Computed values

Formula  Space group  Theory  Bulk modulus [GPa]  measured
Ti6GaC  R-3  MACE-MPA-0 (machine-learned potential)  122  -
BaIn2Se2Te2  Cccm  DFT-PBEsol  23  -
ZrCuSi  #187  hybrid DFT (HSE06)  140  -
BaPt2Cu4  #139  MACE-MPA-0 (machine-learned potential)  102  -
RbAgS  #194  GAM  27  -
CrCo2  #71  DFT-PBEsol  273  -
LuScSi2O7  #5  DFT (r2SCAN)  166  -
MnNiGa  #107  DFT-PBEsol  156  MnNiGa (hexagonal, low-pressure, P63/mmc): bulk modulus 93.7 GPa (300 K, synchrotron powder XRD in diamond anvil cell)
WTa2Pt  #123  DFT-PBEsol  266  -
WMoRhAg  #47  hybrid DFT (HSE06)  257  -
VMnGa  I4mm  MACE-MPA-0 (machine-learned potential)  146  -
Sr2ZnCd3Ga2Si2  #5  PET-OMat-S (machine-learned potential)  49  -